| Formula | Symmetry | Case | lab value | Functional | Remark | Result |
|---|---|---|---|---|---|---|
| rhombohedral ZrSi2N4 | R3m, no. 160 | - | - | DFT-PBEsol | doubtful | hole effective mass m_h* harmonically averaged over directions 1.099 m₀ |
| hexagonal ScNbSe4 | P-6m2, no. 187 | - | - | DFT-r2SCAN | doubtful: it includes the strain energy of another functional's geometry | E_form -1.0 eV atom⁻¹ |
| orthorhombic Ti2NbVSi8 | Pmm2, no. 25 | - | - | DFT-PBE | - | unit-cell parameter a 3.519 angstrom; unit-cell edge length b 3.581 angstrom; c-axis lattice parameter 13.54 angstrom; mass density 4.519 g/cm3; ⟨d_NN⟩ 2.502 angstrom |
| TaNbO5 | Cm | -0.75% biaxial strain in the (001) plane | - | GLLB-SC | - | electron band mass 1.00 m₀ |
| tetragonal BaCaNb2O6 | P4/mmm, no. 123 | under biaxial strain of -3% in the (001) plane | - | PET-OMat-S (machine-learned potential) | - | elastic strain energy 30.69 meV/atom; mean biaxial stress (tension positive) -12.63 GPa |
| tetragonal nickel (Ni) | I4/mmm, no. 139 | - | Ni (Fm-3m): ordered moment 0.6 μB (for Ni, reduced to saturation at 0 K) | DFT-r2SCAN | - | near-Fermi-level density of states (DOS, window half-width ≈ 0.2 eV) 1.030 states/eV per atom; ⟨v_F⟩ 4.155 10⁵ m/s; highest spin magnetic moment among all atomic sites 0.741 μ_B |
| MnFe2Co4Ni5 | Pmmm | at 8 GPa | - | r²SCAN+rVV10 | - | near-Fermi-level density of states (DOS, window half-width ≈ 0.4 eV) 0.664 states/eV per atom; spin polarization around the Fermi energy -52.56 %; highest spin magnetic moment among all atomic sites 3.264 μ_B |
| tungsten disulfide (WS2) | - | isolated sheet, in-plane ε_xx = ε_yy = -0.8% | - | WC | - | ionization potential 5.7 eV |
| trigonal Pb2CGe | P3m1, no. 156 | - | - | DFT-PBE | - | V/N 24 A^3/atom |
| tetragonal ZrCoNiSi2 | I-4m2, no. 119 | - | - | DFT-PBEsol | - | near-Fermi-level density of states (DOS, window half-width ≈ 0.2 eV) 0.699 states/eV per atom; spin polarization around the Fermi energy 9.80 %; highest spin magnetic moment among all atomic sites 0.364 μ_B |
| tetragonal SrCu2S2 | I4/mmm, no. 139 | - | - | DFT-PBEsol | - | elastic tensor component C13 53.64 GPa; elastic tensor component C33 137.8 GPa; elastic tensor component C44 19.18 GPa; Poisson's ratio (Hill) 0.333; v_L (polycrystal) 4.746 km/s; aggregate shear-wave velocity V_S 2.375 km/s |
| In2Al3P2As3 | R3m | - | - | DFT-PBEsol | - | hole effective mass m_h* harmonically averaged over directions 0.214 m₀ |
| ferroelectric lithium niobate | - | under uniaxial strain of +0.8% in the [11-20] direction | - | DFT-PBE | - | frequency of the lowest Γ-point optical mode (negative values denote imaginary frequencies) 141.0 cm-1 |
| monoclinic Y2AlBN4 | Cm, no. 8 | at 2.5 GPa | - | DFT-PBE | - | electron band mass 0.38 m₀ |
| trigonal IrRhCo2 | P3m1, no. 156 | - | - | SevenNet-l3i5 (machine-learned potential) | - | E_form 0.0 eV atom⁻¹ |
| rhombohedral CoCu | R-3m, no. 166 | - | - | MEAM (force field) | - | frequency of the lowest Γ-point optical mode (negative values denote imaginary frequencies) 124.8 cm-1 |
| cubic Ni3In | Pm-3m, no. 221 | - | - | DFT-PBEsol | - | net spin moment 0.2 μB/atom |
| delafossite copper tantalum nitride | - | - | - | DFT-r2SCAN | - | calculated direct band gap 1.007 eV |
| 3C-silicon carbide | F-43m, no. 216 | - | highest zone-centre phonon 797.5 cm⁻¹ (3C (zinc blende), 292 K, FTIR reflectance) | RPBE | without LO-TO splitting | ω_max(Γ) 768 cm-1 |
| hexagonal OsBC | P6_3mc, no. 186 | - | - | PET-OMat-S (machine-learned potential) | - | frequency of the lowest Γ-point optical mode (negative values denote imaginary frequencies) -147.2 cm-1 |
| trigonal magnesium germanium nitride (MgGeN2) | P3m1, no. 156 | - | MgGeN2 (Pna21): density 4.41 g/cm³ (X-ray density, X-ray powder diffraction) | DFT-PBEsol | - | unit-cell parameter a 3.213 angstrom; c-axis lattice parameter 5.383 angstrom; mass density 4.311 g/cm3; ⟨d_NN⟩ 1.884 angstrom |
| trigonal VSn2S6 | P-3m1, no. 164 | at 1 GPa | - | HSEsol | - | highest spin magnetic moment among all atomic sites 1.201 μ_B |
| berndtite (tin disulfide) | P-3m1, no. 164 | under uniaxial strain of +2% in the [1-100] direction | unstrained SnS2 (P-3m1): highest zone-centre phonon 339 cm⁻¹ (single crystal, room-temperature far-infrared reflectivity) | revPBE+D3(BJ) | without LO-TO splitting | ω_max(Γ) 332 cm-1 |
| MoTa3O8 | Cm | at 6 GPa | - | DFT-r2SCAN | - | near-Fermi-level density of states (DOS, window half-width ≈ 0.4 eV) 0.208 states/eV per atom |
| cubic Ca2OsH6 | Fm-3m, no. 225 | under biaxial strain of +2% in the (110) plane | - | DFT-PBEsol | - | frequency of the lowest Γ-point optical mode (negative values denote imaginary frequencies) 156.7 cm-1 |
| GeSi2C2 | R3m | - | - | DFT (LDA) | - | near-Fermi-level density of states (DOS, window half-width ≈ 0.2 eV) 0.228 states/eV per atom |
| orthorhombic WRe | Cmmm, no. 65 | - | - | DFT-PBE | - | mass density 19.75 g/cm3; ⟨d_NN⟩ 2.715 angstrom; unit-cell parameter a 3.142 angstrom; unit-cell edge length b 4.472 angstrom; c-axis lattice parameter 4.430 angstrom; mean Re-site bond distance (CN = 8) 2.724 angstrom |
| trigonal InGa2P3 | P3m1, no. 156 | - | - | GFN1-xTB (tight binding) | - | elastic tensor component C44 31.12 GPa; Poisson's ratio (Hill) 0.289; empirical-model Hv 5.263 GPa; v_L (polycrystal) 5.357 km/s; aggregate shear-wave velocity V_S 2.917 km/s; elastic Debye temperature θ_D 338.4 K |
| tetragonal strontium lanthanum gallate (SrLaGaO4) | I4mm, no. 107 | cell parameters taken from SrLaAlO4 | - | DFT-PBE | - | calculated bandgap 3.3 eV |
| rhombohedral PbGeSTe | R3m, no. 160 | - | - | PET-OMat-S (machine-learned potential) | - | G_H 16.24 GPa; Young's modulus (Voigt–Reuss–Hill average) 41.27 GPa; elastic tensor component C11 66.90 GPa; elastic tensor component C12 21.59 GPa; elastic tensor component C13 20.20 GPa; elastic tensor component C33 31.49 GPa |
| tetragonal In3NSb2 | I-4m2, no. 119 | - | - | MACE-MPA-0 (machine-learned potential) | - | E_form 0.2 eV atom⁻¹ |
| rhombohedral zirconium monochloride (ZrCl) | R-3m, no. 166 | - | - | DFT (LDA) | - | Fermi-level density of states 0.332 states/eV per atom; ⟨v_F⟩ 2.271 10⁵ m/s |